Nb₇Rh (R3̄m, No. 166), point defect Rh_Nb⁰ (site 1 of 3), 32-atom host supercell, Nb-rich regime; HSE (remark: doubtful: it includes the strain energy of another functional's geometry); formation energy 1.1 eV
CrPd₅Te (P4/mmm, No. 123), point defect P_Te, 1 of 4 replaced; r2SCAN+rVV10 (remark: not the ground state); density of electronic states g(E) within roughly 0.4 eV on either side of the Fermi level 0.712 states/eV per atom; spin polarization around the Fermi energy 62.20 %; total spin moment per cell 15.56 Bohr magnetons; largest local spin magnetic moment μ_spin 3.668 Bohr magnetons
YB₆ (Pm3̄m, No. 221), point defect W_Y, 1 of 4 replaced; HSE; energy of substitution 6.2 eV
Ta2Co3Ni3Al4 (I4/mmm); MACE-MPA-0 (machine-learned potential); compression modulus 183 GPa
Cs₂LiBiCl₆ (Fm3̄m, No. 225), point defect Zr_Bi, 1 of 4 replaced; HSE; calculated maximum gap around the Fermi energy 3.248 eV; calculated energy gap between occupied and unoccupied states 1.355 eV; total spin moment per cell 1 Bohr magnetons; largest local spin magnetic moment μ_spin 0.719 Bohr magnetons
La₄RhPd (P4/mcc, No. 124), (101) facet, film 9.5 angstroms in thickness; r2SCAN+SOC (remark: doubtful: it includes the strain energy of another functional's geometry); E_surf 0.7 J/m^2
Hf₂CBi (P6₃/mmc, No. 194), (112̄0) facet, film 3.4 angstroms in thickness; r2SCAN+SOC; work function Φ 4.4 eV
Pb5STe4 (C2/m); HSE; calculated band gap E_g 1.1 eV
HfMoO₄ (I4₁/amd, No. 141), (110) facet, film 5.3 angstroms in thickness; N12; ionization energy 3.7 eV
vacancy-ordered double perovskite Rb2ZrCl6 (Fm-3m); HSE; calculated band gap E_g 5.0 eV
In₃P₂As (Pmn2₁, No. 31), (100) facet, film 8.4 angstroms in thickness; HSE; mean nearest-neighbour (NN) spacing 2.544 angstrom; separation of the film's two opposite outermost atomic planes 7.043 angstrom; smallest interatomic separation 2.517 angstrom
Sn2Se3Te (Pm), neutral Te-on-Sn antisite (next to 5 Se and 1 Te), 24-atom cell; r2SCAN+D3(BJ); average outward displacement of the defect's nearest neighbors 0.084 angstrom; max. displacement of host atoms 0.176 angstrom
FeNiSe4 (C2/m); BEEF-vdW; density of electronic states g(E) within roughly 0.4 eV on either side of the Fermi level 0.695 states/eV per atom; spin polarization around the Fermi energy -41.14 %; largest local spin magnetic moment μ_spin 1.474 Bohr magnetons
Cr₄SnS₈ (F4̄3m, No. 216), (001) facet, film 15.0 angstroms in thickness; HSE (remark: doubtful); EA 5.6 eV
MnP-type WP; BEEF-vdW (remark: doubtful: it includes the strain energy of another functional's geometry); formation energy per atom -0.3 eV per atom
Au₁₂Cu₃Zn (P4/mmm, No. 123); r²SCAN (remark: doubtful); density of electronic states g(E) within roughly 0.4 eV on either side of the Fermi level 0.309 states/eV per atom
MgHgZn2Te4 (P3m1), (11-20) surface, 11.0 Å film; HSE; E_surf 0.2 J/m^2
palmierite-type Ba₃Nb₂O₈; GGA-PBEsol; mean atomic volume 17 Å³ per atom [measured: volume 17.29 Å³/atom (diffraction)]
LiSbF₆ (R3̄, No. 148), (101̄0) facet, film 4.5 angstroms in thickness; DFT-LDA; ionization energy 7.4 eV
ZnIn₂SeS₃ (Cm, No. 8); GGA-PBEsol; effective mass of electrons 0.16 m0
Nb₂MnSi₂ (P4/mbm, No. 127); BEEF-vdW (remark: not the ground state); density of electronic states g(E) within roughly 0.2 eV on either side of the Fermi level 0.540 states/eV per atom; spin polarization around the Fermi energy -7.50 %; largest local spin magnetic moment μ_spin 2.817 Bohr magnetons
Zr3IrNi2Zn3 (P-62m), (10-10) surface, 6.1 Å film; vdW-DF2; density of electronic states g(E) within roughly 0.2 eV on either side of the Fermi level 1.101 states/eV per atom
MgCu2Zn4 (I4/mmm), neutral Cu vacancy, 28-atom cell, from the pure elements; r²SCAN; formation energy 1.1 eV
YNiGa₂ (Cmcm, No. 63), (001) facet, film 6.6 angstroms in thickness; GGA-PBEsol; density of electronic states g(E) within roughly 0.2 eV on either side of the Fermi level 0.906 states/eV per atom